Calculated properties

At the revTPSS level, monoclinic RbKLa₂Te₄ (space group #12) shows a calculated band gap of 1.74 eV. At the PBE+U level, monoclinic Li₂Fe₂SeO₆ (space group #12) shows a magnetic moment of 0.00 μB/atom. At the PET-OMAD-S (machine-learned potential) level, cadmoselite (CdSe) (+2.4% biaxial strain parallel to (0001)) shows a total energy per atom referenced to zero strain of 8.091 meV/atom and a mean in-plane stress (negative in compression) of 1.896 GPa. At the DFT-r2SCAN level, hexagonal Cr₃Mn₃Pt₂ (space group #187) (remark: doubtful: it includes the strain energy of another functional's geometry) shows a formation energy per atom of 0.17 eV/atom. According to PET-OMat-S (machine-learned potential), trigonal LaYS₃ (space group #156) (remark: without LO-TO splitting) has a top zone-centre optical mode of 279 cm^-1. At the DFT-PBE level, a 2D sheet of Bi₂Sb₄Se₆Te₃ (biaxially strained in plane by -1.2%) shows an average nearest-neighbor distance of 2.882 Å, a z_max − z_min of the atomic positions of 7.361 Å, a smallest first-neighbour distance of tellurium of 3.175 Å and a longest Te–X distance (X = first-shell neighbor) of 3.237 Å. At the PET-OMAD-S (machine-learned potential) level, monoclinic Hf₂Sn₂S₇Te (space group #8) shows a mean atomic volume of 23.8 Å^3/atom. At the PET-OMat-S (machine-learned potential) level, Rh3Cu4Al5 (space group Cmm2) shows a mean atomic volume of 14.0 Å^3/atom. At the DFT (LDA) level, Ag shows a DOS near EF (about ±0.2 eV) of 0.276 states/eV per atom, a Fermi velocity averaged over the Fermi surface of 13.84 10⁵ m/s, an unscreened plasma energy averaged over polarisation directions of 8.956 eV and a direction-averaged ρλ of 8.671 10⁻¹⁶ Ω m². Experiment gives Ag (Fm-3m) a plasma energy of 8.81 eV. At the DFT (LDA) level, trigonal Sn₃SSe₅ (space group #156) (uniaxially strained by -1.5% along [0001]) (remark: doubtful: the gap is so narrow that the bands may be inverted) shows a directionally averaged hole effective mass (harmonic mean) of 0.439 m0. At the DFT-PBE level, orthorhombic KBiHf₂O₆ (space group #38) shows a longest K–X distance (X = first-shell neighbor) of 3.621 Å. According to SevenNet-l3i5 (machine-learned potential), monoclinic Sn₂GeSi₅ (space group #6) (+3% biaxial strain parallel to (100)) has a mean atomic volume of 25.1 Å^3/atom. At the DFT (LDA) level, tetragonal AgZnH₂ (space group #123) shows a DOS near EF (about ±0.2 eV) of 0.170 states/eV per atom and a Fermi velocity averaged over the Fermi surface of 11.28 10⁵ m/s. At the DFT-r2SCAN level, Rb4NaFeO4 (space group Pmmn) shows a magnetic moment of 0.50 μB/atom. At the MACE-MPA-0 (machine-learned potential) level, δ2-MoN (uniaxially strained by -2% along [11̄00]) shows a total energy per atom referenced to zero strain of 6.826 meV/atom and a uniaxial stress σ (positive in tension) of -11.07 GPa. According to DFT-PBE, a 2D sheet of PbPtSe₄ (lattice parameters set to SnPtSe₄ values) has an E_vac − E_CBM of 5.21 eV. At the DFT-PBEsol level, rhombohedral In₅Ga₂PAs₆ (space group #160) shows a calculated band gap of 0.00 eV. According to HSE06@PBE, orthorhombic Sn₂S₃Se (space group #26) (+2.4% strain along [010], no Poisson relaxation) has a calculated band gap of 1.29 eV. According to DFT-r2SCAN, cubic LiZnAuSn (space group #216) (lattice parameters set to LiScAuSn values) has an average nearest-neighbor distance of 2.885 Å and an average nearest-neighbor distance at the 8-coordinate Zn site of 2.885 Å. According to r²SCAN+rVV10, cubic perovskite CsCdCl₃ has a mean atomic volume of 28.5 Å^3/atom. When it is measured, the volume is 28.12 Å³/atom (diffraction). At the DFT-PBE level, orthorhombic NbMoRuCo (space group #47) (-1% biaxial strain parallel to (100)) shows a DOS near EF (about ±0.2 eV) of 1.089 states/eV per atom and a Fermi velocity averaged over the Fermi surface of 4.499 10⁵ m/s. According to DFT-PBE, Ag6AlBi (space group Pmm2) has a mean atomic volume of 19.3 Å^3/atom. According to DFT-PBEsol, HfTi7Si8 (space group Pm) (-3% biaxial strain in the (001) plane) has a DOS near EF (about ±0.4 eV) of 0.401 states/eV per atom, a total energy per atom referenced to zero strain of 26.65 meV/atom and a mean in-plane stress (negative in compression) of -9.259 GPa. According to DFT (LDA), monoclinic CrNbTe₄ (space group #10) (lattice parameters set to CrVTe₄ values) has a magnetic moment of 0.37 μB/atom. At the PET-OMAD-S (machine-learned potential) level, orthorhombic TaNb₃Bi₄ (space group #25) (remark: without LO-TO splitting) shows a top zone-centre optical mode of 213 cm^-1. According to PBE+D3(BJ), hexagonal WMoS₄ (space group #187) has a CBM effective mass of 0.55 m0. According to DFT-PBE, La7Mn2Al (space group P4/mbm) has a maximum local spin moment of 2.970 μB. According to DFT-PBE, orthorhombic Ir₃Ru₂PtSi₃ (space group #38) (remark: doubtful: it includes the strain energy of another functional's geometry) has a formation energy per atom of -0.29 eV/atom. According to DFT-PBE, cubic YPtBi (space group #216) has a lattice parameter a of 6.745 Å, a D_calc of 10.67 g cm⁻³, an average nearest-neighbor distance of 2.921 Å, a smallest first-neighbour distance of yttrium of 2.921 Å and a longest Y–X distance (X = first-shell neighbor) of 2.921 Å. In the lab, it shows a = 6.65 Å (half-Heusler, powder X-ray diffraction). At the DFT-PBE level, rhombohedral In₂TeP (space group #166) shows a DOS near EF (about ±0.2 eV) of 0.221 states/eV per atom and a Fermi velocity averaged over the Fermi surface of 11.06 10⁵ m/s. According to DFT-PBEsol, rhombohedral CuAlO₂ (space group #166) (lattice parameters set to CuRhO₂ values) has a lowest optical-branch frequency at the BZ center (negative for an imaginary mode) of 156.1 cm^-1, an orientationally averaged electronic relative permittivity εr,∞ of 5.275, a polarization-averaged long-wavelength refractive index of 2.297 and a ne − no of -0.253. In experiments on unstrained CuAlO2 (R-3m), the electronic permittivity is 5.1 (single crystal, in the basal plane, fit to refractive-index dispersion from interference fringes). According to r²SCAN+D3(BJ), hexagonal TiSSe (space group #186) (remark: doubtful) has a DOS near EF (about ±0.2 eV) of 0.137 states/eV per atom.